Relaxed structures from a DFT study of Pd on Al's site in Y3Al5O12 (Ia-3d)

They can include metastable forms and reference structures, such as a clean host or a free molecule. Learned potentials proposed many of the starting structures, and made any amorphous part.

A periodic cell (Al19O48PdY12, charge +3, net moment 2 μB), relaxed in HSE06:
80
Lattice="6.0052 6.0052 -6.0052 6.0052 6.0052 6.0052 6.0052 -6.0052 -6.0052" pbc="T T T"
O 11.642 0.64 -10.19
Al 10.48 0.008 -8.989
Al 14.985 2.98 -8.913
O 13.203 2.457 -8.736
O 9.376 1.242 -8.371
Al 12.031 3.101 -7.603
O 8.349 3.374 -7.207
O 7.791 -0.396 -6.609
O 11.389 1.766 -6.555
O 12.597 4.162 -6.354
O 6.694 -4.132 -6.325
Al 9.114 -1.429 -6.1
Y 8.892 1.516 -5.972
Al 9.042 4.476 -6.021
Y 14.989 4.5 -5.996
Al 11.999 5.996 -6.007
O 6.588 1.783 -5.647
O 10.251 -0.268 -5.445
O 7.851 5.646 -5.372
O 13.784 6.353 -5.411
O 14.405 2.644 -4.786
O 9.655 3.336 -4.812
O 8.733 -2.537 -4.733
Y 5.835 -2.988 -4.513
Al 6.016 2.992 -4.493
Y 12.037 3.047 -4.438
O 12.365 0.651 -4.263
O 6.385 -0.664 -4.227
O 11.646 5.395 -4.212
O 8.606 1.213 -3.613
O 15.377 4.806 -3.607
O 9.37 7.224 -3.578
O 4.799 2.393 -3.381
O 7.221 3.632 -3.386
O 13.176 8.412 -3.362
Y 10.465 0.051 -3.058
Y 4.49 0.017 -3.029
Al 7.495 -0.027 -3.002
Al 3.016 3.004 -3.009
Al 9.009 3.007 -3.003
Y 7.531 6.01 -2.981
Al 10.509 5.999 -2.998
Y 13.501 6.006 -3.009
O 4.744 -2.357 -2.643
O 10.806 2.383 -2.626
O 13.216 3.623 -2.637
O 8.645 -1.211 -2.358
O 2.625 1.221 -2.391
O 9.374 4.784 -2.405
O 6.356 0.573 -1.797
O 5.636 5.471 -1.779
O 11.648 6.601 -1.783
Y 6.039 2.95 -1.535
Al 12.005 3.028 -1.505
Y 11.986 8.931 -1.501
O 8.389 2.633 -1.223
O 3.64 3.368 -1.236
O 9.623 8.636 -1.199
O 4.22 -0.374 -0.604
O 10.185 0.384 -0.635
O 7.793 6.388 -0.609
O 11.37 4.202 -0.366
Pd 0.012 0.011 -0.013
Y 3.093 1.492 -0.008
Al 8.958 1.514 0.005
Y 8.997 4.511 -0.022
Al 6.048 5.944 0.01
Al 11.996 5.974 0.002
Al 9.015 7.502 0.025
O 5.405 1.769 0.34
O 6.606 4.196 0.337
O 11.375 10.191 0.342
O 10.22 6.358 0.612
O 9.574 2.631 1.225
Al 6.017 2.976 1.45
O 8.612 4.803 2.378
O 4.711 3.618 2.504
Al 8.956 3.038 3.019
Al 7.508 6.041 2.954
O 6.33 5.371 4.132

A periodic cell (Al19O48PdY12, charge +2, net moment 1 μB), relaxed in HSE06 with forces of up to 0.12 eV/Å left:
80
Lattice="6.0052 6.0052 -6.0052 6.0052 6.0052 6.0052 6.0052 -6.0052 -6.0052" pbc="T T T"
O 11.513 0.728 -10.235
Al 10.451 -0.013 -8.96
Al 9.008 2.998 -8.93
O 13.233 2.379 -8.642
O 9.351 1.214 -8.365
Al 12.009 2.983 -7.507
O 8.388 3.382 -7.199
O 7.783 -0.37 -6.607
O 6.647 -4.152 -6.359
O 11.409 1.78 -6.366
O 12.606 4.204 -6.379
Al 9.008 -1.493 -6.021
Al 12.01 0.005 -6.01
Y 8.992 1.499 -5.987
Al 9.027 4.498 -6.002
Y 14.943 4.462 -6.023
Al 12.003 5.997 -6.008
O 6.606 1.793 -5.641
O 10.221 -0.362 -5.416
O 13.79 6.347 -5.415
O 7.821 5.666 -5.345
O 8.421 -2.624 -4.793
O 14.398 2.629 -4.795
O 9.611 3.373 -4.787
Y 6.117 -2.866 -4.482
Al 6.025 2.981 -4.483
Y 12.005 3 -4.507
O 6.381 -0.587 -4.214
O 12.385 0.581 -4.219
O 11.645 5.394 -4.219
O 8.645 1.216 -3.597
O 15.369 4.793 -3.617
O 9.383 7.221 -3.616
O 4.794 2.398 -3.37
O 7.226 3.617 -3.36
O 13.248 8.409 -3.388
Y 10.496 -0.024 -3.075
Y 4.516 0.01 -3
Al 7.511 0.009 -2.99
Al 9.017 3.007 -3.007
Y 7.545 6.019 -2.955
Al 10.517 6.01 -3.014
Y 13.497 5.987 -3.003
Al 9.029 9.004 -3
O 4.802 -2.41 -2.649
O 10.792 2.393 -2.636
O 13.219 3.607 -2.636
O 8.637 -1.22 -2.405
O 2.646 1.196 -2.401
O 9.371 4.809 -2.391
O 6.372 0.612 -1.787
O 5.655 5.424 -1.827
O 11.645 6.613 -1.796
Y 5.999 3.004 -1.503
Al 11.983 3.037 -1.519
Y 11.998 8.948 -1.522
O 8.418 2.659 -1.178
O 3.616 3.375 -1.22
O 9.622 8.636 -1.214
O 10.175 0.337 -0.683
O 4.21 -0.363 -0.601
O 7.812 6.368 -0.613
O 11.382 4.221 -0.356
Pd 11.993 0.02 -0.004
Y 3.074 1.527 0.004
Al 8.958 1.459 -0.041
Y 9.002 4.549 -0.023
Al 12.007 6.019 -0.005
Al 9.02 7.511 0.004
O 6.614 4.225 0.344
O 5.408 1.795 0.363
O 11.372 10.186 0.36
O 10.222 6.373 0.608
O 9.685 2.481 1.251
Al 6.021 3.013 1.489
O 8.665 4.75 2.365
O 4.81 3.61 2.632
Al 7.543 6 2.964
Al 9.004 9.002 2.998
O 6.388 5.369 4.191

A periodic cell (Al19O48PdY12, net moment 1 μB), relaxed in HSE06:
80
Lattice="6.0052 6.0052 -6.0052 6.0052 6.0052 6.0052 6.0052 -6.0052 -6.0052" pbc="T T T"
O 11.646 0.664 -10.134
Al 10.497 -0.011 -8.966
Al 9.01 2.998 -8.999
O 13.226 2.39 -8.634
O 9.361 1.205 -8.382
Al 12.015 2.99 -7.502
O 8.422 3.376 -7.195
O 7.792 -0.38 -6.597
O 6.681 -4.146 -6.363
O 11.412 1.778 -6.373
O 12.618 4.201 -6.362
Al 9.006 -1.513 -6
Al 6.007 -0.005 -5.996
Y 9.005 1.489 -6.001
Al 9.091 4.479 -5.983
Y 14.968 4.506 -6.025
Pd 6.007 6 -5.996
Al 12.012 6 -5.996
O 6.619 1.778 -5.635
O 10.216 -0.371 -5.402
O 13.76 6.375 -5.353
O 8.021 5.632 -5.23
O 8.411 -2.649 -4.789
O 14.408 2.63 -4.778
O 9.658 3.319 -4.783
Y 6.02 -2.982 -4.487
Al 6.013 2.966 -4.483
Y 12.011 2.982 -4.496
O 6.366 -0.604 -4.205
O 12.371 0.608 -4.211
O 11.627 5.39 -4.21
O 8.637 1.209 -3.602
O 15.383 4.793 -3.598
O 9.403 7.241 -3.559
O 7.218 3.599 -3.37
O 13.221 8.408 -3.352
O 4.798 2.38 -3.349
Y 4.512 -0.001 -2.984
Al 7.508 -0.005 -2.996
Y 10.486 -0.015 -3.011
Al 3.004 2.998 -2.994
Al 9.01 2.998 -2.994
Y 7.533 6.01 -2.976
Al 10.512 6 -2.99
Y 13.507 5.996 -3.003
Al 9.009 9.003 -2.993
O 4.798 -2.412 -2.635
O 10.801 2.397 -2.616
O 13.221 3.616 -2.638
O 8.617 -1.246 -2.428
O 2.636 1.203 -2.389
O 9.382 4.787 -2.385
O 6.392 0.605 -1.777
O 5.648 5.387 -1.776
O 11.653 6.6 -1.782
Y 6.008 3.014 -1.491
Al 12.006 3.03 -1.504
Y 11.999 8.978 -1.5
O 8.361 2.676 -1.204
O 3.611 3.365 -1.209
O 9.608 8.644 -1.198
O 9.998 0.363 -0.757
O 4.259 -0.379 -0.635
O 7.803 6.366 -0.585
O 11.4 4.217 -0.352
Y 3.051 1.49 0.038
Al 8.928 1.516 -0.004
Y 9.014 4.507 0.014
Al 6.007 6 0.009
Al 9.013 7.508 0.014
O 5.401 1.794 0.375
O 6.607 4.218 0.386
O 11.338 10.141 0.376
O 10.227 6.375 0.61
O 9.597 2.62 1.208
Al 6.004 3.005 1.515
O 8.658 4.791 2.395
O 4.793 3.606 2.647
Al 7.522 6.007 2.979
O 6.373 5.332 4.147

A periodic cell (Al19O48PdY12, charge +3, net moment 2 μB), relaxed in DD-RSH-CAM:
80
Lattice="6.0052 6.0052 -6.0052 6.0052 6.0052 6.0052 6.0052 -6.0052 -6.0052" pbc="T T T"
O 11.6 0.664 -10.204
Al 10.473 -0.003 -8.982
Al 8.981 3.037 -8.89
O 13.23 2.416 -8.631
O 9.341 1.228 -8.411
Al 12 3.004 -7.505
O 8.404 3.39 -7.182
O 7.76 -0.546 -6.653
O 6.613 -4.157 -6.359
O 11.396 1.81 -6.357
O 12.595 4.215 -6.378
Al 9.119 -1.586 -5.984
Al 11.998 0.025 -6.024
Al 9.026 4.525 -6.004
Y 14.955 4.464 -6.04
Y 9.061 1.594 -5.942
O 6.63 1.737 -5.668
O 10.161 -0.327 -5.44
O 7.823 5.673 -5.37
O 13.788 6.354 -5.45
O 8.438 -2.652 -4.796
O 14.383 2.66 -4.79
O 9.607 3.395 -4.796
Y 6.132 -2.9 -4.475
Al 6.044 2.955 -4.501
Y 12.024 3.02 -4.495
O 6.379 -0.565 -4.248
O 12.366 0.572 -4.234
O 11.632 5.42 -4.238
O 8.654 1.232 -3.597
O 15.362 4.81 -3.612
O 9.378 7.22 -3.594
O 4.795 2.409 -3.396
O 7.23 3.585 -3.371
O 13.237 8.439 -3.386
Y 10.499 -0.018 -3.053
Y 13.498 6.058 -3.138
Y 4.506 0.018 -3
Al 7.512 0.016 -3.018
Al 9.018 3.03 -3.003
Al 15.02 3.014 -3.013
Y 7.512 6.041 -2.973
Al 10.509 6.005 -3.014
Al 9.026 9.003 -2.995
O 4.791 -2.423 -2.662
O 10.797 2.428 -2.642
O 13.225 3.675 -2.569
O 8.637 -1.208 -2.435
O 2.636 1.209 -2.44
O 9.359 4.814 -2.401
O 6.377 0.602 -1.809
O 5.634 5.445 -1.799
O 11.664 6.572 -1.796
Y 5.996 3.002 -1.524
Al 11.967 3.047 -1.502
Y 11.985 8.953 -1.534
O 8.439 2.683 -1.164
O 3.641 3.342 -1.225
O 9.611 8.645 -1.209
O 10.186 0.328 -0.666
O 4.207 -0.357 -0.615
O 7.786 6.397 -0.609
O 11.357 4.222 -0.33
Al 8.95 1.432 -0.11
Y 8.931 4.599 -0.054
Al 5.986 -0.007 -0.031
Pd 12.012 0.004 -0.007
Y 3.068 1.5 -0.002
Al 11.867 6.032 0.013
Al 8.977 7.543 0.003
O 6.579 4.236 0.337
O 11.424 10.167 0.346
O 5.425 1.797 0.352
O 10.166 6.397 0.595
O 9.657 2.45 1.241
Al 6.012 3.018 1.48
O 8.659 4.75 2.369
O 4.799 3.601 2.62
Al 7.528 6.006 2.951
O 6.385 5.382 4.172

A periodic cell (Al19O48PdY12, charge +2, net moment 1 μB), relaxed in DD-RSH-CAM with forces of up to 0.17 eV/Å left:
80
Lattice="6.0052 6.0052 -6.0052 6.0052 6.0052 6.0052 6.0052 -6.0052 -6.0052" pbc="T T T"
O 11.646 0.6 -10.204
Al 10.479 -0.015 -8.981
O 13.212 2.401 -8.643
O 9.361 1.22 -8.409
Al 12.006 2.992 -7.497
O 8.338 3.449 -7.235
O 7.788 -0.358 -6.605
O 6.624 -4.183 -6.352
O 11.421 1.788 -6.35
O 12.602 4.211 -6.37
Al 8.992 -1.492 -6.018
Al 6.005 -0.024 -5.994
Al 11.998 -0.004 -6.018
Y 8.986 1.51 -6.042
Al 9.033 4.505 -6.007
Y 14.945 4.473 -6.025
Pd 6.033 6.001 -5.977
O 6.591 1.768 -5.635
O 10.194 -0.342 -5.418
O 13.815 6.363 -5.428
O 7.848 5.672 -5.341
O 8.427 -2.623 -4.789
O 14.413 2.626 -4.794
O 9.593 3.354 -4.811
Y 6.016 -2.932 -4.477
Al 6.033 2.976 -4.486
Y 11.997 3.026 -4.506
O 6.363 -0.607 -4.204
O 12.336 0.57 -4.165
O 11.651 5.409 -4.22
O 8.622 1.197 -3.611
O 15.375 4.796 -3.611
O 9.394 7.23 -3.585
O 4.804 2.419 -3.368
O 7.225 3.602 -3.367
O 13.205 8.408 -3.362
Y 10.403 0.002 -3.121
Al 8.997 -2.997 -3.003
Y 4.536 0.004 -2.987
Al 7.481 -0.001 -2.991
Al 3.013 3.014 -3.005
Al 9.001 3.008 -3.006
Al 10.513 5.994 -3.017
Y 13.507 5.984 -3.017
Y 7.538 6.025 -2.923
O 4.782 -2.417 -2.62
O 10.79 2.39 -2.643
O 13.214 3.588 -2.642
O 8.627 -1.206 -2.411
O 2.673 1.226 -2.42
O 9.378 4.796 -2.414
O 6.364 0.601 -1.784
O 5.638 5.435 -1.797
O 11.643 6.576 -1.793
Y 6.014 3.008 -1.501
Al 11.991 3.02 -1.521
Y 11.927 8.818 -1.523
O 8.424 2.63 -1.217
O 3.601 3.379 -1.208
O 9.593 8.628 -1.214
O 4.217 -0.354 -0.577
O 10.217 0.339 -0.64
O 7.792 6.362 -0.571
O 11.42 4.206 -0.364
Al 6.012 0.006 0.001
Y 3.088 1.538 0.032
Al 9 1.51 0.004
Y 9.023 4.496 -0.014
Al 9.009 7.497 0.006
O 11.423 10.172 0.332
O 5.418 1.806 0.375
O 6.584 4.228 0.358
O 10.224 6.367 0.588
O 9.609 2.628 1.209
Al 6.008 3.029 1.504
O 8.675 4.798 2.368
O 4.805 3.639 2.659
Al 7.628 6.077 2.853
Al 8.997 3.006 2.986
O 6.558 5.378 4.227
